We ran PBE+D3 on wurtzite CdTe (P63mc) and found that its B_0 is 39 GPa. In the lab, CdTe (cubic, F-43m) shows a bulk modulus of 42.4 GPa (298 K). When spinel Zr₃N₄ is calculated with PBE, the B_0 is 204 GPa. Measurements on Zr3N4 (I-43d) find a bulk modulus of 217 GPa (give or take 20, corrected for porosity, by picosecond laser ultrasonics, on a porous, oxygen-bearing polycrystal). We ran PET-MAD-S 1.6 (machine-learned potential) on rhombohedral ordered Cs₀.₅Rb₀.₅Br (R3̄m, no. 166) and found that its B_0 is 11 GPa. We ran MACE-MPA-0 (machine-learned potential) on rhombohedral HfZrNO (R3m, no. 160) and found that its B_0 is 219 GPa. When trigonal ordered In₀.₂₅Ga₀.₇₅Se₀.₅S₀.₅ (P3m1, no. 156) is calculated with PET-OMAD-S+D3(BJ) (machine-learned potential), the B_0 is 39 GPa. We ran r2SCAN on full-Heusler NbFe₂Al (Fm3̄m, no. 225) and found that its B_0 is 229 GPa. When rhombohedral Ta₈C₅ (R3̄m, no. 166) is calculated with SevenNet-0 (machine-learned potential), the B_0 is 277 GPa. We ran MACE-MPA-0 (machine-learned potential) on monoclinic ordered Ni₂In₁.₅Al₁.₅ (P2/m, no. 10) and found that its B_0 is 104 GPa. When orthorhombic GaBAsSb (Pmm2, no. 25) is calculated with MACE-MPA-0 (machine-learned potential) (remark: doubtful: it relaxed to a cell whose proportions differ from the given one's by over 8%), the B_0 is 72 GPa. When NbTi3Ge4Si4 (C2) is calculated with PET-OMat-S (machine-learned potential), the B_0 is 133 GPa. We ran SevenNet-l3i5 (machine-learned potential) on cubic PbHfO₃ (started as Pmmm) and found that its B_0 is 166 GPa. In experiments on PbHfO3 (orthorhombic perovskite, Pbam), the bulk modulus is 142 GPa. We ran PBE on TlInSe2 (I4/mcm) and found that its B_0 is 23 GPa.